KNa2YCl6 (R3) ((0001)-plane biaxial strain: -3%) was studied in HSE, where its lattice constant a equals 6.939 Å, its c-axis length equals 20.09 Å, its density equals 2.299 g/cm3, its mean distance to the closest neighbouring atom equals 2.703 Å, its shortest Y–neighbor distance in the first coordination shell equals 2.639 Å and its longest Y–neighbour distance in the first coordination sphere equals 2.642 Å.
Measurements on MgMnF6 (LiSbF6 type, R-3) find a density of 3.39 g/cm³ (X-ray density). Within GGA-PBEsol, MgMnF6 (Fm-3m) (↑↑ spin arrangement) is found to have a lattice constant a of 7.568 Å, a density of 2.961 g/cm3 and a mean distance to the closest neighbouring atom of 1.823 Å.
Within r²SCAN, VNi5Cu2 (I4/mmm) ((001)-plane biaxial strain: +2.4%) is found to have a lattice constant a of 3.642 Å, a c-axis length of 13.33 Å, a density of 8.855 g/cm3, a mean distance to the closest neighbouring atom of 2.454 Å, a shortest Ni–neighbor distance in the first coordination shell of 2.447 Å and a longest Ni–neighbour distance in the first coordination sphere of 2.575 Å.
In the lab, U3O8 (orthorhombic, Amm2) shows a density of 8.3 g/cm³ (293 K). Within GGA-PBEsol, U3O8 (Cmmm) (started as Cmmm) is found to have a lattice constant a of 6.934 Å, a b of 11.48 Å, a c-axis length of 4.125 Å, a density of 8.516 g/cm3, a mean distance to the closest neighbouring atom of 2.088 Å and a closest interatomic contact involving uranium of 2.062 Å.
Ag2AlFeCl6I2 (P1) (non-spin-polarized) was studied in r²SCAN, where its lattice constant a equals 5.885 Å, its b equals 6.012 Å, its c-axis length equals 20.76 Å, its density equals 3.484 g/cm3 and its mean distance to the closest neighbouring atom equals 2.273 Å.
Measurements on TiS2 (C6, P-3m1) find a density of 3.27 g/cm³. TiS2 (C2/m) was studied in r2SCAN+D3(BJ), where its lattice constant a equals 14.60 Å, its b equals 4.763 Å, its c-axis length equals 7.810 Å, its density equals 2.858 g/cm3, its mean distance to the closest neighbouring atom equals 2.314 Å and its interaxial angle β in the conventional cell equals 106.5 °.
Within r²SCAN, ordered TaGa0.75Al0.25 (Pmm2) (uniaxial strain ε = +0.5% along [001]) is found to have a lattice constant a of 3.463 Å, a b of 3.764 Å, a c-axis length of 9.988 Å, a density of 12.24 g/cm3, a mean distance to the closest neighbouring atom of 2.529 Å and a shortest Ga–neighbor distance in the first coordination shell of 2.422 Å.
Within r²SCAN, Cu2Ni3Sn2 (C2/m) (6 GPa) is found to have a lattice constant a of 11.14 Å, a b of 3.976 Å, a c-axis length of 4.824 Å, a density of 8.581 g/cm3, a mean distance to the closest neighbouring atom of 2.409 Å and a shortest Cu–neighbor distance in the first coordination shell of 2.366 Å.
Within r²SCAN, Sc3AlN4 (P21/m) is found to have a lattice constant a of 5.402 Å, a b of 3.113 Å, a c-axis length of 10.32 Å, a density of 4.231 g/cm3, a mean distance to the closest neighbouring atom of 2.170 Å and an interaxial angle β in the conventional cell of 99.69 °.
In experiments on C5H6N2O5 (P-1), a = 5.899, b = 6.929, c = 9.592 Å (single crystal, 298 K, single-crystal X-ray diffraction, on the paper's own axes). C5H6N2O5 (P-1) ((001)-plane biaxial strain: +2.4%) was studied in r2SCAN+D3(BJ), where its lattice constant a equals 5.937 Å, its b equals 6.787 Å, its c-axis length equals 9.242 Å, its density equals 1.744 g/cm3, its mean distance to the closest neighbouring atom equals 1.111 Å and its shortest C–neighbor distance in the first coordination shell equals 1.079 Å.
Experimentally, CO2 (Pa-3) has a = 5.62 Å and a density of 1.56 g/cm³ (cubic, 194 K). CO2-I was studied in HSE06+D3, where its lattice constant a equals 5.663 Å, its density equals 1.609 g/cm3, its mean distance to the closest neighbouring atom equals 1.162 Å, its shortest O–neighbor distance in the first coordination shell equals 1.162 Å and its longest O–neighbour distance in the first coordination sphere equals 1.162 Å.
Within r²SCAN, Cu3AgPb2Te6 (P1) (+3% uniaxial strain along [001]) is found to have a lattice constant a of 7.564 Å, a b of 7.635 Å, a c-axis length of 7.954 Å, a density of 6.559 g/cm3, a mean distance to the closest neighbouring atom of 2.648 Å and a shortest Te–neighbor distance in the first coordination shell of 2.548 Å.
VSe3 (Cmcm) (1 GPa) was studied in r2SCAN+D3(BJ), where its lattice constant a equals 3.250 Å, its b equals 12.13 Å, its c-axis length equals 7.694 Å, its density equals 6.306 g/cm3, its mean distance to the closest neighbouring atom equals 2.494 Å and its avg. 1NN shell distance (Se site) equals 2.555 Å.
TiV2CrC4 (R3m) ((0001)-plane biaxial strain: +1.5%) was studied in r²SCAN, where its lattice constant a equals 2.989 Å, its c-axis length equals 28.64 Å, its density equals 5.613 g/cm3, its mean distance to the closest neighbouring atom equals 2.087 Å, its shortest Ti–neighbor distance in the first coordination shell equals 2.138 Å and its longest Ti–neighbour distance in the first coordination sphere equals 2.147 Å.
Sc2AsSb (P63/mmc) was studied in r²SCAN, where its lattice constant a equals 4.001 Å, its c-axis length equals 13.34 Å, its density equals 5.147 g/cm3, its mean distance to the closest neighbouring atom equals 2.806 Å and its closest interatomic contact involving scandium equals 2.760 Å.
V2Se3 (R-3) was studied in GGA-PBEsol, where its lattice constant a equals 5.868 Å, its c-axis length equals 17.82 Å, its density equals 6.353 g/cm3 and its mean distance to the closest neighbouring atom equals 2.468 Å.
Within rVV10, SiMnSe4 (C2/m) is found to have a lattice constant a of 13.18 Å, a b of 3.552 Å, a c-axis length of 6.256 Å, a density of 5.123 g/cm3, a mean distance to the closest neighbouring atom of 2.497 Å and an interaxial angle β in the conventional cell of 118.0 °.
Within r²SCAN, NbIr2Al (Fm-3m) is found to have a lattice constant a of 6.250 Å, a density of 13.72 g/cm3 and a mean distance to the closest neighbouring atom of 2.707 Å.
ScCrW4 (Cm) (3 GPa) was studied in r²SCAN, where its lattice constant a equals 10.05 Å, its b equals 3.118 Å, its c-axis length equals 6.311 Å, its density equals 14.76 g/cm3, its mean distance to the closest neighbouring atom equals 2.648 Å and its shortest Sc–neighbor distance in the first coordination shell equals 2.753 Å.
BaAgGa6 (P4/mmm) was studied in GGA-PBEsol, where its lattice constant a equals 4.562 Å, its c-axis length equals 7.888 Å, its density equals 6.712 g/cm3 and its mean distance to the closest neighbouring atom equals 2.716 Å.
Within r²SCAN, CaCdO2 (P4/nmm) is found to have a lattice constant a of 3.369 Å, a c-axis length of 9.422 Å, a density of 5.728 g/cm3 and a mean distance to the closest neighbouring atom of 2.333 Å.
HfPdAg (I4mm) (+0.5% uniaxial strain along [110]) was studied in r²SCAN, where its lattice constant a equals 3.473 Å, its c-axis length equals 8.723 Å, its density equals 12.40 g/cm3, its mean distance to the closest neighbouring atom equals 2.803 Å, its shortest Pd–neighbor distance in the first coordination shell equals 2.787 Å and its longest Pd–neighbour distance in the first coordination sphere equals 3.031 Å.
RbK2FeF6 (P21/c) was studied in PBE+U, where its lattice constant a equals 6.265 Å, its b equals 6.527 Å, its c-axis length equals 10.90 Å and its interaxial angle β in the conventional cell equals 124.9 °.
MgCd5S4Te2 (P3m1) was studied in r²SCAN, where its lattice constant a equals 4.310 Å, its c-axis length equals 21.00 Å, its density equals 4.768 g/cm3 and its mean distance to the closest neighbouring atom equals 2.587 Å.
Within GGA-PBEsol, YCu (Cmcm) is found to have a lattice constant a of 3.687 Å, a b of 10.17 Å, a c-axis length of 4.426 Å, a density of 6.101 g/cm3 and a mean distance to the closest neighbouring atom of 2.728 Å.
Within GGA-PBEsol, Sc2SbSe (R-3m) is found to have a lattice constant a of 3.940 Å, a c-axis length of 19.59 Å, a density of 5.497 g/cm3 and a mean distance to the closest neighbouring atom of 2.768 Å.
RbZnAs (P63/mmc) was studied in HSE, where its lattice constant a equals 4.265 Å, its c-axis length equals 11.05 Å, its density equals 4.306 g/cm3 and its mean distance to the closest neighbouring atom equals 2.876 Å.
ordered SbGaS0.5Se2.5 (Cm) (uniaxial strain ε = +0.75% along [001]) was studied in HSE06+D3, where its lattice constant a equals 19.98 Å, its b equals 3.719 Å, its c-axis length equals 6.937 Å, its density equals 5.454 g/cm3, its mean distance to the closest neighbouring atom equals 2.576 Å and its shortest Ga–neighbor distance in the first coordination shell equals 2.469 Å.
Within r²SCAN, YbPd2Pt (P4/mmm) (+0.8% biaxial strain in the (001) plane) is found to have a lattice constant a of 4.136 Å, a density of 14.18 g/cm3, a longest Yb–neighbour distance in the first coordination sphere of 2.924 Å and an out-of-plane strain normal to (001) of -0.965 %.
Pb2GeHgTe4 (Cmmm) was studied in r²SCAN, where its lattice constant a equals 8.842 Å, its b equals 12.78 Å, its c-axis length equals 4.456 Å, its density equals 7.901 g/cm3 and its mean distance to the closest neighbouring atom equals 3.098 Å.
Within r²SCAN, TiCo2As2 (P-3m1) is found to have a lattice constant a of 3.778 Å, a c-axis length of 5.866 Å, a density of 7.228 g/cm3, a mean distance to the closest neighbouring atom of 2.337 Å, a shortest Ti–neighbor distance in the first coordination shell of 2.639 Å and a longest Ti–neighbour distance in the first coordination sphere of 2.639 Å.
TaIr3Al2 (P4/mmm) (20 GPa) was studied in r²SCAN, where its lattice constant a equals 2.856 Å, its c-axis length equals 9.790 Å, its density equals 16.88 g/cm3, its mean distance to the closest neighbouring atom equals 2.558 Å, its shortest Al–neighbor distance in the first coordination shell equals 2.516 Å and its longest Al–neighbour distance in the first coordination sphere equals 2.527 Å.